Simulation summary

crystal & space group & system & functional & remark & computed energy band gap [eV] & observed \\
\hline
rhombohedral Lu$_{4}$Ti$_{3}$O$_{12}$ & #148 & on the lattice of La4Ti3O12 & DFT-PBE & - & 2.2 & - \\
ZrSnHf2Si2O12 & C2 & - & DFT (LDA) & - & 3.8 & - \\
WSe$_{2}$ (tungsten diselenide) & - & nanosheet & HSEsol & - & 2.3 & - \\
triclinic Si$_{3}$GeN$_{4}$SeO & #1 & - & PBE0@PBE & - & 5.7 & - \\
trigonal SiGe & #156 & - & GW (G0W0@PBE) & doubtful: the step to a band edge, which was taken from another method's bands, may not hold here & 0.6 & Si0.5Ge0.5 (alloy, amorphous): optical gap 1.43 eV (film, hydrogenated a-Si,Ge:H, about 50 at.% Ge, magnetron sputtered, Tauc plot) \\
orthorhombic Pb$_{2}$SSe & #38 & - & DFT (LDA) & - & 0.6 & PbS0.5Se0.5 (alloy, Fm-3m): band gap 0.33 eV (300 K) \\
orthorhombic ScNbPt$_{2}$ & #38 & - & AM05 & - & 0.0 & - \\
zinc-blende gallium nitride & - & - & GW (G0W0@PBE) & - & 2.3 & band gap 3.3 eV (cubic) \\
monoclinic In$_{2}$Ga$_{2}$SbBi$_{3}$ & #6 & - & optB88-vdW & - & 0.0 & - \\
NiPt7Si8 & Pm & - & DFT-PBEsol & - & 0.0 & - \\
cubic MgN$_{2}$O$_{6}$ & #205 & - & DFT-PBEsol & - & 3.8 & - \\
orthorhombic SrZrO$_{3}$ (strontium zirconate) & #38 & - & GW (G0W0@PBE) & - & 5.2 & - \\
β-strontium bromide & - & - & DFT (r2SCAN) & - & 4.8 & - \\
tetragonal Co$_{2}$GaAl & #123 & +1% uniaxial strain along [110] & DFT (LDA) & - & 0.0 & - \\
hexagonal TiMoN$_{2}$ & #194 & -1% biaxial strain in the (0001) plane & AM05 & - & 0.0 & - \\
ZrNb3 & P2/m & - & DFT (r2SCAN) & - & 0.0 & Zr0.25Nb0.75 (alloy): band gap 0 eV (metallic, no gap) \\